First-principles data

* GaAl2NP2 (Cm): PBEsol lowest zone-center optical phonon frequency (negative if imaginary) 117.9 cm⁻¹
* Co5Ga (Cmmm): LDA (remark: doubtful: it includes the strain energy of another functional's geometry) heat of formation -0.1 eV/atom
* GaAlIn₃BAs₆ (Cm, no. 8): r2SCANh+SOC theoretical bandgap energy 0.7 eV
* Pd3Se2 (R32): vdW-DF cell volume per atom 21 Å³/atom
* ordered Cd₀.₂₅Zn₀.₇₅S₀.₇₅Te₀.₂₅ (P3m1, no. 156), +0.75% axial strain in the [11̄00] direction: PBEsol cell volume per atom 23 Å³/atom
* BeSnSb₂ (I4̄2d, no. 122): vdW-DF3-opt1 cell volume per atom 27 Å³/atom
* ordered RbSbS₀.₅TeSe₀.₅ (P1, no. 1): MS-B86bl theoretical bandgap energy 1.5 eV
* ordered Cs₁.₅Rb₀.₅Te (P4̄m2, no. 115): PBEsol+D3(BJ) average electronic part of the relative permittivity 3.562, static refractive index n(0) averaged over directions 1.887, ne − no 0.001
* Co₃Ni₅ (P2/m, no. 10): EAM (force field) cell volume per atom 11 Å³/atom
* NaGaSnS₄ (I4̄, no. 82): PET-OMAD-S (machine-learned potential) elastic stiffness constant C44 8.99 GPa, Poisson's ratio νH in the Hill approximation 0.336, polycrystalline longitudinal elastic wave velocity vl 3.081 km s⁻¹, speed of sound (shear waves, polycrystal) 1.532 km s⁻¹, θD from elastic constants 173.6 K
* Cu2MnSiSe4 (I-42m): rMGGAC theoretical bandgap energy 1.0 eV
* scheelite-type ZrSiO₄, at 10 gigapascals: r2SCAN cell volume per atom 9 Å³/atom; vs expt.: ZrSiO4 (I41/a) at ambient pressure: volume = 9.81 Å³/atom (diffraction)
* Cd₃Zn₃S₂Se₄ (P3m1, no. 156): r2SCAN heat of formation -0.8 eV/atom
* Ca2H2BrI (P4mm): PET-MAD-S 1.6+D3(BJ) (machine-learned potential) (remark: without LO-TO splitting) highest optical phonon frequency at Γ 982 cm⁻¹
* WRu₂Ni (P4/mmm, no. 123), -1% axial strain in the [001] direction: WC DOS near EF (about ±0.2 eV) 0.592 states/eV per atom, avg. Fermi velocity vF 4.570 10⁵ m/s
* CaZnAl6 (P4/mmm): PBEsol heat of formation -0.1 eV/atom